compound & symmetry & theory & remark & B$_0$ [GPa] & measured \\
\hline
TaMo2CrN4 & P-6m2 & MACE-MPA-0 (machine-learned potential) & - & 370 & - \\
beta′-AgZn & - & r²SCAN & - & 109 & - \\
NbCo$_2$ & Fd-3m, No. 227 & r2SCAN+rVV10 & doubtful: a missing or small moment may come from starting with too little spin, or none & 262 & - \\
LiO$_4$I & I4$_1$/a, No. 88 & GGA-PBE & - & 14 & - \\
ordered Cd$_{0.8}$Hg$_{0.2}$Se & Imm2, No. 44 & PET-OMat-S (machine-learned potential) & - & 44 & - \\
ThPt$_2$Ge$_2$ & P4/nmm, No. 129 & PET-OMat-S (machine-learned potential) & - & 143 & - \\
rock-salt GeSe & - & SevenNet-0 (machine-learned potential) & - & 63 & GeSe (Pnma): bulk modulus 37.9 GPa \\
NaLaHf$_2$O$_6$ & P4/mmm, No. 123 & MACE-MPA-0 (machine-learned potential) & - & 173 & - \\